DFT results

compound & symmetry & case & method & remark & result & experiment \\
\hline
Ge3Si & R-3m & - & DFT (PBE) & doubtful: the gap is so narrow that the bands may be inverted & hole mass (harmonic mean over directions) 0.051 m_e & - \\
SnPbTe$_{2}$ & R$\bar{3}$m & - & LAK & without LO-TO splitting & highest zone-center phonon 101 cm⁻¹ & Pb0.5Sn0.5Te (alloy, cubic rocksalt, Fm-3m): highest zone-centre phonon 29.04 cm⁻¹ (5 K, inelastic neutron scattering) \\
D022 Al$_{3}$Ta & - & [110] axis strained uniaxially by +2% & EAM (force field) & - & energy relative to the unstrained cell 2.463 meV/atom; uniaxial stress, positive in tension 2.172 GPa & - \\
ordered Mg$_{0.5}$Zn$_{0.5}$Se & P3m1 & [11$\bar{2}$0] axis strained uniaxially by +0.75% & DFT (PBE) & - & lowest optical phonon at the zone centre (negative if imaginary) 52.99 cm⁻¹; mean electronic relative permittivity 5.874; long-wavelength refractive index (mean over directions) 2.424 & - \\